First-principles data

HfFeAg$_{4}$ in No. 216 / SevenNet-0 (machine-learned potential) / E$_{form}$ 0.3 eV atom⁻¹
Ba$_{2}$Cd in No. 139 / PBEsol+D3(BJ) (remark: doubtful: it includes the strain energy of another functional's geometry) / E$_{form}$ -0.2 eV atom⁻¹
LuScMn$_{2}$Ru$_{2}$Ge$_{4}$ in No. 21 / optPBE-vdW (remark: doubtful: it includes the strain energy of another functional's geometry) / E$_{form}$ -0.5 eV atom⁻¹
Au2MnRhS4 in P2, 1 + 1 superlattice / MACE-MPA-0 (machine-learned potential) / E$_{form}$ -0.3 eV atom⁻¹
UCuSn in No. 194 / rVV10 (remark: doubtful: it includes the strain energy of another functional's geometry) / E$_{form}$ 0.0 eV atom⁻¹
TiRhCu$_{4}$ in No. 216 / r2SCAN+rVV10 / E$_{form}$ -0.2 eV atom⁻¹
Fe$_{2}$Co$_{2}$Ni$_{3}$Pd$_{3}$ in No. 7, 2 + 2 superlattice / SevenNet-l3i5 (machine-learned potential) / E$_{form}$ 0.1 eV atom⁻¹
PtNi4 in I4/m / DFT (r2SCAN) / E$_{form}$ -0.1 eV atom⁻¹
Sr$_{4}$RhAu in No. 123, 1 + 1 superlattice / WC (remark: doubtful: it includes the strain energy of another functional's geometry) / E$_{form}$ -0.3 eV atom⁻¹
HfTiGe in P4/nmm / DFT (r2SCAN) / E$_{form}$ -0.7 eV atom⁻¹
Li$_{2}$SiS$_{3}$ in No. 9 / DFT (LDA) (remark: doubtful: it includes the strain energy of another functional's geometry) / E$_{form}$ -1.2 eV atom⁻¹
BaScN$_{3}$ in No. 221 / PET-MAD-S 1.6 (machine-learned potential) / E$_{form}$ -0.1 eV atom⁻¹
Hf$_{2}$Zr$_{2}$C$_{3}$S in No. 35, 2 + 2 superlattice / DFT (PBEsol) / E$_{form}$ -1.1 eV atom⁻¹
γ-TiAl / DFT (r2SCAN) / E$_{form}$ -0.5 eV atom⁻¹; vs expt.: formation enthalpy -72.7 kJ/mol, or -0.377 eV per atom
Ni$_{2}$GaSiGe$_{2}$ in No. 1 / PET-OMat-S (machine-learned potential) / E$_{form}$ -0.3 eV atom⁻¹
CdHgRu$_{4}$P$_{2}$ in No. 12, 2 + 2 superlattice / PET-OMat-S (machine-learned potential) / E$_{form}$ -0.2 eV atom⁻¹
Zr3N in R-3c / DFT (r2SCAN) / E$_{form}$ -1.1 eV atom⁻¹
Rh$_{5}$Sn in No. 65 / DFT (r2SCAN) / E$_{form}$ -0.2 eV atom⁻¹
Be$_{8}$CoIrAl$_{2}$ in No. 115, 2 + 2 superlattice / DFT (r2SCAN) / E$_{form}$ -0.5 eV atom⁻¹
Ir$_{4}$GaSn$_{2}$Pb in No. 187, 2 + 2 superlattice / SCAN+rVV10 / E$_{form}$ -0.1 eV atom⁻¹
W$_{3}$Pb in No. 223 / AM05 / E$_{form}$ 0.8 eV atom⁻¹
Mo$_{2}$NiPt in No. 25, 1 + 1 superlattice / hybrid DFT (HSE06) / E$_{form}$ -0.1 eV atom⁻¹
NdPt$_{2}$Si$_{2}$ in No. 139 / mBEEF / E$_{form}$ -0.9 eV atom⁻¹
SrMgCoGa$_{2}$ in No. 123 / WC (remark: doubtful: it includes the strain energy of another functional's geometry) / E$_{form}$ -0.3 eV atom⁻¹
Nb$_{2}$Pd$_{3}$Pt$_{3}$ in No. 47, 1 + 1 superlattice / hybrid DFT (HSE06) / E$_{form}$ -0.7 eV atom⁻¹
AlGaTeSSe in No. 7, 2 + 2 superlattice / hybrid DFT (HSE06) / E$_{form}$ -0.8 eV atom⁻¹
Ni3Sn in P63/mmc / r2SCAN-L (remark: doubtful: it includes the strain energy of another functional's geometry) / E$_{form}$ -0.1 eV atom⁻¹; vs expt.: formation enthalpy -99.6 kJ/mol (LT, 298 K, nominal composition Ni0.74Sn0.26, tin solution calorimetry)
Li$_{4}$ReWS$_{6}$ in No. 148, 1 + 1 superlattice / PET-OMat-S (machine-learned potential) / E$_{form}$ -0.8 eV atom⁻¹
Zr$_{2}$Si in No. 140 / PET-OMat-S (machine-learned potential) / E$_{form}$ -0.8 eV atom⁻¹; vs expt.: formation enthalpy -210 kJ/mol, or -0.724 eV/atom (298 K)
PtCu3 in I4/mmm / DFT (LDA) (remark: doubtful: it includes the strain energy of another functional's geometry) / E$_{form}$ -0.1 eV atom⁻¹; vs expt.: PtCu3 (Pm-3m): formation enthalpy -43.19 kJ/mol (powder, direct synthesis calorimetry)
defect chalcopyrite HgGa2S4 in I-4 / DFT (LDA) (remark: doubtful: it includes the strain energy of another functional's geometry) / E$_{form}$ -0.7 eV atom⁻¹
Mg$_{2}$Pd$_{3}$Au$_{3}$ in No. 25, 1 + 1 superlattice / hybrid DFT (HSE06) (remark: doubtful: it includes the strain energy of another functional's geometry) / E$_{form}$ -0.6 eV atom⁻¹